Simulation summary

Hg4SSeTe2 (P4/mmm, no. 123) | SevenNet-l3i5 (machine-learned potential) | mean atomic volume 26.4 Å³/atom
OS3Ti2 (Amm2, no. 38), +0.8% uniaxial strain along [010] | PBEsol | mean atomic volume 16.3 Å³/atom
CdMgSe4Zn2 (Pm, no. 6) | PBEsol | mean atomic volume 24.7 Å³/atom
Hf2O9Sr3Zr (P4/mmm, no. 123) | PBE | mean atomic volume 14.4 Å³/atom
moissanite-6H (CSi) | PBE | mean atomic volume 10.5 Å³/atom; vs observed: volume 10.36 Å³/atom (6-layer polytype, diffraction)
HgLaNiSi (Cmmm, no. 65), +1% biaxial strain in the (001) plane | PBE | mean atomic volume 21.1 Å³/atom
Co5Ge2Si3 (P4/mmm, no. 123), +1% biaxial strain in the (001) plane | SevenNet-l3i5 (machine-learned potential) | mean atomic volume 11.5 Å³/atom
AgTa2 (P-3m1, no. 164) | EAM (force field) (remark: doubtful: it relaxed to a cell whose proportions differ from the given one's by over 8%) | mean atomic volume 18.2 Å³/atom
O2PbTeTi (P4mm, no. 99) | PBEsol | mean atomic volume 19.1 Å³/atom
AlGaNP (R3m, no. 160) | PET-OMAD-S (machine-learned potential) | mean atomic volume 15.0 Å³/atom
AsCa3Sb (Pmm2, no. 25) | LAK | mean atomic volume 37.1 Å³/atom
AlAs2B3N2 (P3m1, no. 156) | LDA | mean atomic volume 10.7 Å³/atom
AlCu2GaO4 (P312, no. 149) | PBEsol | mean atomic volume 10.4 Å³/atom
GaAlNSb (Pmm2) | PBE | mean atomic volume 19.0 Å³/atom
Br6K2PbSn (P4/mmm, no. 123), at 0.5 GPa | PBE | mean atomic volume 40.5 Å³/atom
wurtzite AlN (P63mc, no. 186), +2.4% uniaxial strain along [11-20] | PBEsol | mean atomic volume 10.6 Å³/atom; vs observed: unstrained AlN (P63mc): volume 10.43 Å³/atom (diffraction)
Ag5In3Sb4 (Pmm2, no. 25) | PET-OMat-S (machine-learned potential) | mean atomic volume 24.6 Å³/atom
GePbS2 (Pmc21, no. 26), -1% uniaxial strain along [100] | optB88-vdW | mean atomic volume 24.9 Å³/atom
Ge2SnSiN4 (I-4) | PET-OMAD-S (machine-learned potential) | mean atomic volume 13.8 Å³/atom
Ge2Te5Ti2 (P-3m1, no. 164), +0.75% biaxial strain in the (11-20) plane | rev-vdW-DF2 | mean atomic volume 26.2 Å³/atom
cubic O3RuSr (Pm-3m, no. 221) | LAK (remark: doubtful) | mean atomic volume 12.7 Å³/atom; vs observed: O3RuSr (Pnma): volume 12.08 Å³/atom (diffraction)
hcp Au (P63/mmc) | LAK | mean atomic volume 19.3 Å³/atom; vs observed: volume 17.77 Å³/atom (diffraction)
GeMg2O6Si (R3, no. 146) | SevenNet-l3i5 (machine-learned potential) | mean atomic volume 9.5 Å³/atom
BiCa2NbO6 (P4/mmm, no. 123) | PBE | mean atomic volume 15.4 Å³/atom